orthorhombic Ce2SiGe [Pmn21, no. 31] | DFT-LDA | a-axis lattice constant 3.863 Å | lattice parameter b 8.155 Å | lattice parameter c 5.682 Å | D_calc 7.068 g/cm³ | mean NN distance 2.751 Å | smallest interatomic separation 2.525 Å
cubic Rh2Bi [Fm-3m, no. 225] | r²SCAN | a-axis lattice constant 6.166 Å
InGaSe2 [P-6m2], Sn substituting for Ga, 1 in 8 | PBE+D3(BJ) | a-axis lattice constant 3.927 Å | lattice parameter c 16.31 Å | average distance from the dopant site to its 4 nearest neighbors 2.672 Å | relative change in volume per atom 1.275 %
monoclinic Y2HfTiO7 [Cm, no. 8] | GGA-PBEsol | a-axis lattice constant 6.745 Å | lattice parameter b 9.394 Å | lattice parameter c 5.381 Å
orthorhombic PbSn3O4 [Pmm2, no. 25] | PBE+D3(BJ) | a-axis lattice constant 3.892 Å | lattice parameter b 7.739 Å | lattice parameter c 4.817 Å | D_calc 7.179 g/cm³ | mean NN distance 2.237 Å | average interlayer spacing 4.817 Å
rhombohedral GaAlO3 [R3m, no. 160] | rev-vdW-DF2 | a-axis lattice constant 3.029 Å | lattice parameter c 19.52 Å | D_calc 4.649 g/cm³ | mean NN distance 1.861 Å | average interlayer spacing 6.505 Å
alpha-GeSe | r2SCAN+rVV10 | a-axis lattice constant 11.00 Å | lattice parameter b 3.801 Å | lattice parameter c 4.549 Å; vs experiment: a = 10.833, b = 3.836, c = 4.395 Å (orthorhombic alpha-GeSe, single crystal, 250.7 K, Pnma setting, single-crystal XRD, on the paper's own axes)
monoclinic Ba2GeSe2Te2 [P21/m, no. 11] | GGA-PBEsol | a-axis lattice constant 7.368 Å | lattice parameter b 7.134 Å | lattice parameter c 9.244 Å; vs experiment: a = 7.321, b = 7.191, c = 9.285 Å (diffraction structure determination, on the paper's own axes)
orthorhombic GeSiO4 [C2221, no. 20] | GGA-PBEsol | a-axis lattice constant 7.065 Å | lattice parameter b 7.070 Å | lattice parameter c 7.007 Å
MgCu2-type CaAl2 | r²SCAN | a-axis lattice constant 7.986 Å; vs experiment: a = 8.04 Å (C15 (Cu2Mg type), diffraction)
hexagonal CuInO2 [P63/mmc, no. 194], Sn_In, -3.6% equibiaxial strain parallel to (0001), Sn doping level 12.5% | GGA-PBEsol | a-axis lattice constant 3.181 Å | lattice parameter c 11.86 Å | average distance from the dopant site to its 6 nearest neighbors 2.100 Å | relative change in volume per atom 0.575 %
trigonal Mo2SSeTe2 [P3m1, no. 156], Ta_Mo (next to 3 S and 3 Te), substituted fraction x = 1/8 | rev-vdW-DF2 | a-axis lattice constant 3.412 Å | lattice parameter c 13.13 Å | average distance from the dopant site to its 6 nearest neighbors 2.615 Å | relative change in volume per atom 0.605 %
monoclinic MgGeO3 [Cm, no. 8] | GGA-PBEsol | a-axis lattice constant 12.45 Å | lattice parameter b 2.977 Å | lattice parameter c 6.019 Å
HfC, slab cut parallel to the (001) plane, thickness ≈ 9 Å | GGA-PBE | a-axis lattice constant 3.286 Å | mean NN distance 2.273 Å | vertical distance between the top and bottom atoms 6.977 Å
orthorhombic TaNbP2 [Imm2, no. 44], W_Ta, substituted fraction x = 1/9 | GGA-PBEsol | a-axis lattice constant 3.300 Å | lattice parameter b 3.306 Å | lattice parameter c 11.30 Å | average distance from the dopant site to its 6 nearest neighbors 2.490 Å | relative change in volume per atom -0.433 %
trigonal MgZnO2 [P3m1, no. 156], Y_Mg, 1-in-9 doping, with -1% equibiaxial strain parallel to (0001) | GGA-PBE | a-axis lattice constant 3.267 Å | lattice parameter c 5.364 Å | average distance from the dopant site to its 4 nearest neighbors 2.135 Å | relative change in volume per atom 1.975 %
monoclinic Zr2Sn2S7Se [Cm, no. 8] | r²SCAN | a-axis lattice constant 12.92 Å | lattice parameter b 7.426 Å | lattice parameter c 7.388 Å
tetragonal SrCo2As2 [I4/mmm, no. 139], Si_As, 25% Si-doped | GGA-PBE | a-axis lattice constant 4.044 Å | lattice parameter c 10.86 Å | average distance from the dopant site to its 4 nearest neighbors 2.261 Å | relative change in volume per atom -3.282 %
rhombohedral LaAlO3 [R-3c, no. 167] | GGA-PBEsol | a-axis lattice constant 5.353 Å | lattice parameter c 13.04 Å | D_calc 6.583 g/cm³ | mean NN distance 2.016 Å | smallest interatomic separation 1.899 Å; vs experiment: a = 3.792 Å (pseudocubic perovskite, single crystal, pseudocubic cell), density 6.51 g/cm³ (pseudocubic perovskite, single crystal, 298 K)
triclinic In2Sb2SeTe5 [P1, no. 1] | PBE+D3(BJ) | a-axis lattice constant 4.269 Å | lattice parameter b 7.374 Å | lattice parameter c 9.847 Å | D_calc 6.555 g/cm³ | mean NN distance 2.900 Å | mean bond length at the Se site for 3-fold coordination 2.826 Å
tetragonal Ga2NAs [P-4m2, no. 115] | GGA-PBE | a-axis lattice constant 3.647 Å | lattice parameter c 5.152 Å
rhombohedral CdZnS2 [R3m, no. 160], Au_Zn, substituted fraction x = 1/7 | GGA-PBEsol | a-axis lattice constant 3.967 Å | lattice parameter c 19.45 Å | average distance from the dopant site to its 4 nearest neighbors 2.470 Å | relative change in volume per atom 0.681 %
greenockite (CdS), Ag_Cd, substituted fraction x = 1/18 | r²SCAN | a-axis lattice constant 4.150 Å | lattice parameter c 6.778 Å | average distance from the dopant site to its 4 nearest neighbors 2.524 Å | relative change in volume per atom -0.479 %
tetragonal HfZrSi2O8 [I-4m2, no. 119], Bi_Si (site 1 of 2), substituted fraction x = 1/6 | GGA-PBEsol | a-axis lattice constant 6.614 Å | lattice parameter c 6.135 Å | average distance from the dopant site to its 4 nearest neighbors 2.054 Å | relative change in volume per atom 3.411 %